Computed values

When ordered GaTe0.125Se0.875 (P3m1, no. 156) (biaxial ε_∥ = -1.6%, (0001) plane) is calculated with PBE+D3(BJ), the a-axis lattice constant is 3.758 Å, the c-axis lattice parameter is 32.32 Å, the mass per unit volume is 5.200 g/cm3, the average distance from each atom to its closest neighbor is 2.470 Å, the minimum first-shell coordination distance d_min of Te is 2.599 Å and the longest Te bond length in the first coordination shell is 2.599 Å.

When BaSnS2 (P21/c, no. 14) (biaxial ε_∥ = +2%, (010) plane) is calculated with DFT (LDA), the a-axis lattice constant is 6.114 Å, the lattice parameter b is 11.73 Å, the c-axis lattice parameter is 6.267 Å, the mass per unit volume is 4.774 g/cm3, the average distance from each atom to its closest neighbor is 2.666 Å and the minimum first-shell coordination distance d_min of S is 2.518 Å. Measurements on BaSnS2 (monoclinic, P21/c) find a = 6.092, b = 12.162, c = 6.246 Å (P21/c setting, powder XRD, on the paper's own axes). Measurements on unstrained BaSnS2 (monoclinic, P21/c) find a density of 4.65 g/cm³ (calculated from X-ray cell).

We ran DFT-PBE on Na2NiCoAs2 (P-4m2) (-1.5% biaxial strain in the (110) plane) and found that its a-axis lattice constant is 3.950 Å, its c-axis lattice parameter is 6.807 Å, its mass per unit volume is 4.902 g/cm3, its average distance from each atom to its closest neighbor is 2.569 Å, its minimum first-shell coordination distance d_min of Ni is 2.377 Å and its longest Ni bond length in the first coordination shell is 2.377 Å.

When TiGeSi (C2/c, no. 15) (biaxial ε_∥ = -0.8%, (001) plane) is calculated with DFT-PBEsol, the a-axis lattice constant is 4.843 Å, the lattice parameter b is 8.299 Å, the c-axis lattice parameter is 4.951 Å, the mass per unit volume is 5.681 g/cm3, the average distance from each atom to its closest neighbor is 2.563 Å and the minimum first-shell coordination distance d_min of Si is 2.554 Å.